Calculated properties

formula & space group & theory & heat of formation [eV atom⁻¹] & observed \\
\hline
Cu5FBr4 & I4/mmm & DFT-PBE & -0.26 & - \\
NaCoIrO₄ & #91 & PBE+U & -1.36 & - \\
Hf5SiN8 & R-3m & vdW-DF-cx & -1.56 & - \\
ZnSbAsO & #129 & DFT (r2SCAN) & -0.53 & - \\
Sr₃SnTi₂O₉ & #123 & MACE-MPA-0 (machine-learned potential) & -2.97 & - \\
Ni2InAl & P4/mmm & DFT (LDA) & -0.33 & - \\
B₄NPAs₂ & #160 & PET-MAD-S 1.6 (machine-learned potential) & -0.05 & - \\
CsCl-type AgZn & - & MACE-MPA-0 (machine-learned potential) & -0.05 & formation enthalpy = -13 kJ/mol \\